Calculated properties

Calculations on SrCaMgPAs (Cmc21) (+2.4% biaxial strain in the (100) plane) with r2SCAN yield a me* of 0.39 m_0. Calculations on Cu₃NbV₂ (P4/mmm) with HSEsol yield a frequency of the lowest Γ-point optical mode (negative values denote imaginary frequencies) of 101.5 cm^-1. With GW (G₀W₀@HSE06), we obtain for CdPb₃Se₄ (Amm2) a calculated bandgap of 0.98 eV. Calculations on Sr2IrPt3Al4 (P-4m2) with vdW-DF-C09 yield a formation energy from the elements of -0.94 eV atom⁻¹. Calculations on Fe₆PtPd (P6̄m2) with HSEsol yield a calculated bandgap of 0.00 eV. Calculations on NiPtZr₂Si₄ (Pm) (ε_biax = +1.5% in the (100) plane) with TPSS yield a calculated bandgap of 0.00 eV. With LDA, we obtain for NiCo3Si8 (Cmmm) (-2.4% biaxial strain in the (001) plane) a D(E) averaged from about 0.4 eV below to about 0.4 eV above EF of 0.270 states/eV per atom, a strain energy of 15.93 meV/atom and a mean in-plane stress (negative in compression) of -9.266 GPa. With optPBE-vdW, we obtain for IrMnSrAs₂ (F222) (ε_[001] = -0.8%, uniaxial) an atomic volume of 20.3 Å3/atom. Calculations on ScMnSi (P4/nmm) with HSE06 yield a D(E) averaged from about 0.2 eV below to about 0.2 eV above EF of 0.463 states/eV per atom, a spin polarization near the Fermi level of 2.35 % and a largest on-site spin moment of 3.438 Bohr magnetons. Calculations on ZnPtTaLi (F4̄3m) with LDA (VWN) yield a me* of 0.32 m_0. With r2SCAN, we obtain for PrAg7O12 (Im-3) (+2.25% uniaxial strain along [110], other dimensions held) a D(E) averaged from about 0.4 eV below to about 0.4 eV above EF of 0.324 states/eV per atom, a strain energy of 3.902 meV/atom and an applied uniaxial stress (σ > 0 for tension) of 4.809 GPa. Calculations on BiOF (P3m1) with rev-vdW-DF2 yield a formation energy from the elements of -1.69 eV atom⁻¹. Calculations on Sc₃MgO (Cmmm) with optB88-vdW yield a D(E) averaged from about 0.2 eV below to about 0.2 eV above EF of 0.632 states/eV per atom. With MS-B86bl, we obtain for Ti3MoRu3Co (P4mm) a net spin moment of 0.26 μB per atom. Calculations on PtCo₂FeN (P4/mmm) (at a pressure of 6 GPa) with HSE06 yield a D(E) averaged from about 0.2 eV below to about 0.2 eV above EF of 0.221 states/eV per atom, a spin polarization near the Fermi level of -58.27 % and a largest on-site spin moment of 3.240 Bohr magnetons. Calculations on TlAuPdZr (F4̄3m) with PBEsol (remark: without LO-TO splitting) yield a highest optical phonon frequency at Γ of 137 cm^-1. With WC, we obtain for divanadium carbide (V₂C) (I4/mcm) (constrained to the V₂B lattice) a D(E) averaged from about 0.2 eV below to about 0.2 eV above EF of 0.565 states/eV per atom. Calculations on VTaSi (P4/nmm) with PBEsol yield a calculated bandgap of 0.00 eV. When Ba2ZnWO6 (Fm-3m) is measured, the volume is 13.37 Å³/atom (diffraction). Calculations on cubic double perovskite barium zinc tungstate with PBEsol yield an atomic volume of 13.2 Å3/atom. With LDA, we obtain for C₁₀H₁₀Br₆IN₂P (C2/m) a calculated bandgap of 0.41 eV. Calculations on Ni₄NdSi (Cmmm) with PBEsol yield an atomic volume of 13.4 Å3/atom. With r2SCAN, we obtain for SnCdBeGeP₄ (I4̄) a direction-averaged hole mass mh (harmonic mean) of 0.224 m_0. With r2SCAN, we obtain for AuPF₆ (F4̄3m) an atomic volume of 14.4 Å3/atom. With r2SCAN, we obtain for In₄AgNi₃ (Im3̄m) an a-axis length of 6.390 Å, a ρ_calc of 9.460 g/cm³ and a mean nearest-neighbour (NN) spacing of 2.767 Å. When unstrained BaIn2O4 (monoclinic, P21/c) is measured, the band gap is 2.8 eV (powder, diffuse reflectance). Calculations on BaIn2O4 (P21/m) (+1.6% biaxial strain in the (100) plane) with revTPSS yield a calculated minimum vertical band gap of 2.288 eV. Calculations on lutetium nickelate (LuNiO₃) (Pnma) (shear strain of +2.25% between the [010] and [100] directions) with PET-OMat-S (machine-learned potential) yield a strain energy of 1.616 meV/atom and a shear stress of 2.184 GPa. Calculations on FeSi-type ZrSb with PET-OMat-S (machine-learned potential) yield a formation energy from the elements of -0.72 eV atom⁻¹. With rev-vdW-DF2, we obtain for HfSSe (C2/m) (at a pressure of 1.5 GPa) an atomic volume of 22.5 Å3/atom. Calculations on Li₂TeI₆ (R3̄) with HSE06+D3 yield a me* of 1.23 m_0. With LDA, we obtain for AlMnV₂ (P4₂/mmc) an atomic volume of 12.1 Å3/atom. With r2SCAN, we obtain for NiV₆P (P3) a ρ_calc of 6.645 g/cm³, a mean nearest-neighbour (NN) spacing of 2.353 Å, an a-axis length of 6.545 Å and a lattice parameter c of 7.989 Å. Calculations on Sr2OTe (P4/nmm) with SCAN yield a direction-averaged hole mass mh (harmonic mean) of 0.713 m_0.